Computed values

Crystal, Space group, experiment, Theory, Result
ordered Hf₀.₅Ti₀.₅Nb₂O₄N₂, "P2₁, No. 4", -, HSE06, cell volume per atom 11 Å3/atom
SrPbSeS, "P4/mmm, No. 123", -, G0W0 with spin-orbit coupling, calculated band gap 0.8 eV
ordered ZnSiAs₀.₅P₁.₅, "C2, No. 5", -, r2SCAN, r2SCAN Boltzmann-transport lattice thermal conductivity κ_l along the best-conducting direction at 300 K 25.14 W/mK
AgScSe₂, "Fd3̄m, No. 227", -, r2SCAN, shear modulus of elasticity 24 GPa; Young's modulus 64 GPa
Cs₂TlAs₃P₄, "Cmc2₁, No. 36", -, r2SCAN+rVV10, net magnetization 0.0 μ_B/atom
simple cubic Bi, "Pm3̄m, No. 221", Bi (R-3m): volume = 35.38 Å³/atom (diffraction), r2SCAN+rVV10, cell volume per atom 34 Å3/atom
In₂GaC, "P2₁/c, No. 14", -, r2SCAN, "majority-minus-minority spin polarisation of the current 0.00 %; maximum directional plasma frequency ω_p,max 6.59 eV; electron mean free path–resistivity product λρ_0 18.1 10⁻¹⁶ Ω m²; ρ × λ (best axis) 11.3 10⁻¹⁶ Ω m²; square root of the Fermi-surface average of v_F² 8.76 10⁵ m/s; plasma energy along the b direction 6.31 eV"
FeGaN₂, "Pna2₁, No. 33", -, r2SCAN, K_0 186 GPa